MACE-MPA-0+D3(BJ) (machine-learned potential) gives Ge1 O7 Sc2 Si1 in Cm, monoclinic an E_form of -3.08 eV/atom. DFT-LDA predicts that Co8 Nb3 in C2/m, monoclinic (remark: doubtful: it includes the strain energy of another functional's geometry) has an E_form of -0.12 eV/atom. DFT (PBE) predicts that Br1 I2 P3 Zn6 in P31m, trigonal (remark: doubtful: it includes the strain energy of another functional's geometry) has an E_form of -0.38 eV/atom. r2SCAN meta-GGA gives Cd3Hg3S3TeSe2 in P31m an E_form of -0.49 eV/atom. DFT (PBEsol) gives TaVC2 in P4/mmm (remark: doubtful: it includes the strain energy of another functional's geometry) an E_form of -0.59 eV/atom. DFT (PBE) predicts that Al2Ga3As3Sb2 in R3m has an E_form of -0.27 eV/atom. r2SCAN meta-GGA gives Cd1 Ge2 O6 Zn1 in R3, rhombohedral an E_form of -1.68 eV/atom. DFT (PBE) gives GaAuS3 in Cc (remark: doubtful: it includes the strain energy of another functional's geometry) an E_form of -0.24 eV/atom. r2SCAN meta-GGA predicts that Mg2 S1 Se1 in R3m, rhombohedral (remark: doubtful: it includes the strain energy of another functional's geometry) has an E_form of -1.55 eV/atom. DFT (PBEsol) gives W3GeSi5 in Fmm2 an E_form of -0.37 eV/atom. SevenNet-0 (machine-learned potential) gives Al4 Cu1 Ir1 in I422, tetragonal an E_form of -0.52 eV/atom. SevenNet-l3i5+D3(BJ) (machine-learned potential) predicts that Ti2Sn3S5Se5 in P3m1 has an E_form of -0.74 eV/atom. SevenNet-l3i5 (machine-learned potential) gives Pd1 Pt1 Te4 in P2₁/c, monoclinic an E_form of -0.31 eV/atom. DFT (PBEsol) predicts that Co1 Ni1 Si4 in R3̄m, rhombohedral has an E_form of -0.56 eV/atom. DFT-LDA gives a 2D form of S2 Se2 Sn1 Zr1 in Pm, monoclinic (1L nanosheet) (remark: doubtful: it includes the strain energy of another functional's geometry) an E_form of -0.90 eV/atom. DFT-LDA gives As3 Ga1 In3 P1 in Pmm2, orthorhombic an E_form of -0.23 eV/atom. DFT (PBEsol) predicts that Ge3 Si2 Sn1 in I4̄m2, tetragonal has an E_form of 0.07 eV/atom. PET-OMat-S+D3(BJ) (machine-learned potential) gives Cd3 S1 Te2 in P31m, trigonal an E_form of -0.44 eV/atom. DFT-LDA gives Si5CGe4 in R3m (remark: doubtful: it includes the strain energy of another functional's geometry) an E_form of 0.25 eV/atom. SevenNet-l3i5 (machine-learned potential) predicts that rhombohedral WS₂ (remark: doubtful: it includes the strain energy of another functional's geometry) has an E_form of -0.81 eV/atom. Experimentally, WS2 (P63/mmc) has a formation enthalpy of -259.4 kJ/mol (thermochemical tables). DFT (PBEsol) predicts that K1 La1 O6 Ti1 Zr1 in I4̄, tetragonal has an E_form of -3.21 eV/atom. PET-OMat-S (machine-learned potential) gives Ge4 Pb1 Si1 Ta2 in P4̄2m, tetragonal an E_form of 0.64 eV/atom. PBE+D3(BJ) gives a 2D form of Se2 V1 in P3̄m1, trigonal (1L nanosheet) an E_form of -0.57 eV/atom. DFT (PBEsol) predicts that Cd1 O8 Sn2 Zn3 in Pm, monoclinic has an E_form of -1.47 eV/atom. PET-OMAD-S (machine-learned potential) predicts that Pb3 Se1 Sn2 Te4 in I4mm, tetragonal has an E_form of -0.36 eV/atom. r2SCAN meta-GGA predicts that Ag1 Co2 Cu1 in Cm, monoclinic (remark: doubtful: it includes the strain energy of another functional's geometry) has an E_form of 0.32 eV/atom. DFT (PBE) gives Co1 Mo2 S4 in C2/m, monoclinic an E_form of -0.63 eV/atom. SCAN predicts that Cd3 Se1 Te2 in Cm, monoclinic (remark: doubtful: it includes the strain energy of another functional's geometry) has an E_form of -0.54 eV/atom. MACE-MPA-0 (machine-learned potential) gives SrHfZnCd3Sb4 in Pm an E_form of -0.24 eV/atom. PET-OMat-S (machine-learned potential) predicts that C1 Ge1 Mn2 Y1 in Cmcm, orthorhombic has an E_form of -0.47 eV/atom. DFT (PBEsol) gives TiZrO4 in I41/a an E_form of -3.35 eV/atom. Measurements on TiZrO4 (Pbcn) find a formation enthalpy of -2024.1 kJ/mol (298 K). DFT-LDA gives Mn1 Mo1 O4 in P2/c, monoclinic (remark: not the ground state) an E_form of -2.14 eV/atom. Measurements on Mn1 Mo1 O4 (C2/m) find a formation enthalpy of -284.8 kcal/mol (298 K, solution calorimetry).